[WC] AgCu2O4 (space group Imma), -1.5% (010) biaxial strain: electronic DOS in a window of about ±0.4 eV centered on the Fermi energy = 0.462 states/eV per atom
[r²SCAN+D3(BJ)] bismuthinite (bismuth trisulfide) (space group Pnma): average volume per atom = 25.0 Å^3/atom; vs observed: volume = 25.36 Å³/atom (diffraction)
[DFT-PBEsol] MnIr2Sn (space group Fm-3m) (remark: doubtful: the cell is unstable against strain in DFT): elastic tensor component C11 = 177.4 GPa, elastic tensor component C12 = 254.3 GPa, elastic tensor component C44 = 117.2 GPa
[hybrid DFT (HSE06)] ordered GeWS1.5Se2.5 (space group P3m1): theoretical VBM–CBM gap = 0.00 eV
[DFT-PBEsol] Bi3NbO7 (space group C2221), +0.8% (010) biaxial strain (remark: doubtful): harmonic average of the effective mass of holes over crystal directions = 1.284 m_0
[BEEF-vdW] TaIr (space group Pnma): electronic DOS in a window of about ±0.2 eV centered on the Fermi energy = 0.539 states/eV per atom
[DFT (r2SCAN)] TiCuB (space group P-3m1), -1.5% (0001) biaxial strain: out-of-plane strain normal to (0001) = 1.305 %
[hybrid DFT (HSE06)] PtCuF4 (space group Immm), uniaxially strained by +3% along [100], zero transverse strain (remark: doubtful: the k-mesh, or the interpolation on it, may be too coarse): max. atomic spin moment ms = 0.724 Bohr magnetons